{"formula": "AgInSe2", "sg": "Pmn21", "xc": "r2SCAN meta-GGA", "lattice constant a [Å]": 4.334, "lattice constant b [Å]": 8.635, "lattice constant c [Å]": 6.069, "density [g/cm³]": 5.566, "mean distance to the nearest neighbour [Å]": 2.569, "mean distance from In to its 4 nearest neighbours [Å]": 2.642, "expt.": "AgInSe2 (chalcopyrite, I-42d): density 5.81 g/cm³ (X-ray)"}
{"formula": "GdCu2", "sg": "Imma, No. 74", "xc": "DFT (PBEsol)", "lattice constant a [Å]": 4.279, "lattice constant b [Å]": 6.755, "lattice constant c [Å]": 7.210, "density [g/cm³]": 9.062, "mean distance to the nearest neighbour [Å]": 2.621, "mean distance from Gd to its 16 nearest neighbours [Å]": 3.140, "expt.": "a = 4.32, b = 6.858, c = 7.33 Å (orthorhombic, distorted AlB2-type, diffraction, on the paper's own axes)"}
{"formula": "CuHg2GaSe4", "sg": "I-42m, No. 121", "xc": "r2SCAN meta-GGA", "lattice constant a [Å]": 5.833, "lattice constant c [Å]": 12.00, "density [g/cm³]": 6.916, "mean distance to the nearest neighbour [Å]": 2.493, "mean distance from Se to its 4 nearest neighbours [Å]": 2.555}
{"formula": "Fe3CuSb4Te4", "sg": "Pm, No. 6", "xc": "r2SCAN meta-GGA", "remark": "not the ground state", "lattice constant a [Å]": 6.205, "lattice constant b [Å]": 4.335, "lattice constant c [Å]": 13.15, "density [g/cm³]": 5.767, "mean distance to the nearest neighbour [Å]": 2.565, "β of the conventional cell [°]": 90.21}
{"formula": "NdPt2Si2", "sg": "I4/mmm, No. 139", "xc": "DFT (PBEsol)", "lattice constant a [Å]": 4.116, "lattice constant c [Å]": 10.14, "density [g/cm³]": 11.42, "mean distance to the nearest neighbour [Å]": 2.561, "mean distance from Si to its 5 nearest neighbours [Å]": 2.443}
{"formula": "CdHfPd2", "sg": "Fm-3m, No. 225", "xc": "r2SCAN meta-GGA", "lattice constant a [Å]": 6.516, "density [g/cm³]": 12.10, "mean distance to the nearest neighbour [Å]": 2.821, "mean distance from Hf to its 8 nearest neighbours [Å]": 2.821}
{"formula": "AgGa2S3Br", "sg": "Cm, No. 8", "xc": "HSE06 hybrid DFT", "lattice constant a [Å]": 12.71, "lattice constant b [Å]": 3.709, "lattice constant c [Å]": 7.306, "density [g/cm³]": 4.130, "mean distance to the nearest neighbour [Å]": 2.312, "β of the conventional cell [°]": 98.60}
{"formula": "rutile-type RuO2", "xc": "r2SCAN meta-GGA", "lattice constant a [Å]": 4.483, "lattice constant c [Å]": 3.113, "density [g/cm³]": 7.064, "mean distance to the nearest neighbour [Å]": 1.936, "mean distance from Ru to its 6 nearest neighbours [Å]": 1.970, "expt.": "a = 4.49, c = 3.11 Å (tetragonal), density 6970 kg/m³ (tetragonal, 298 K)"}